With MACE-MPA-0+D3(BJ) (machine-learned potential), we obtain for InGaAl2O6 [R3] a C44 of 93.67 GPa, a ν (Hill average) of 0.290, a longitudinal wave velocity of the polycrystalline aggregate of 7.786 km/s, a transverse sound velocity v_t of the polycrystalline aggregate of 4.233 km/s and a θ_D from the mean sound velocity of 655.5 K. Calculations on Ta2In3 [P4/m] with PET-OMat-S (machine-learned potential) yield a C44 of 50.26 GPa. With DFT (PBE), we obtain for Al [Fm-3m] a C44 of 39.83 GPa. In the lab, it shows a C44 of 28.5 GPa (cubic, single crystal, 298 K). Calculations on Rb2CaZnF6 [P4/mmm] with PET-MAD-S 1.6 (machine-learned potential) yield a C44 of 25.72 GPa. With DFT (r2SCAN), we obtain for rhombohedral KNbO3 [R3m] a C44 of 35.00 GPa, a ν (Hill average) of 0.335, a longitudinal wave velocity of the polycrystalline aggregate of 6.404 km/s, a transverse sound velocity v_t of the polycrystalline aggregate of 3.188 km/s and a θ_D from the mean sound velocity of 452.9 K. With EAM (force field), we obtain for Ni3Pd [R-3m] a C44 of 51.33 GPa, a ν (Hill average) of 0.327, a longitudinal wave velocity of the polycrystalline aggregate of 4.891 km/s, a transverse sound velocity v_t of the polycrystalline aggregate of 2.479 km/s and a θ_D from the mean sound velocity of 360.4 K. Calculations on rock salt niobium(III) nitride (cell parameters taken from ZrN) with DFT (PBE) yield a C44 of 62.49 GPa, a ν (Hill average) of 0.297, a longitudinal wave velocity of the polycrystalline aggregate of 6.287 km/s, a transverse sound velocity v_t of the polycrystalline aggregate of 3.376 km/s and a θ_D from the mean sound velocity of 488.8 K. When unstrained NbN (Fm-3m) is measured, the C44 is 117 GPa (295 K, neutron scattering), the Poisson's ratio is 0.26 (sound velocity) and the Debye temperature is 363 K (calorimetric, heat capacity). When unstrained NbN (hexagonal epsilon-NbN, P63/mmc) is measured, the longitudinal speed of sound is 8.77 km/s (ceramic, 300 K, ultrasonic interferometry) and the transverse speed of sound is 4.91 km/s (ceramic, 300 K, ultrasonic interferometry). With DFT (PBE), we obtain for YHg [Pm-3m] a C44 of 35.78 GPa, a ν (Hill average) of 0.317, a longitudinal wave velocity of the polycrystalline aggregate of 3.316 km/s, a transverse sound velocity v_t of the polycrystalline aggregate of 1.717 km/s and a θ_D from the mean sound velocity of 193.4 K.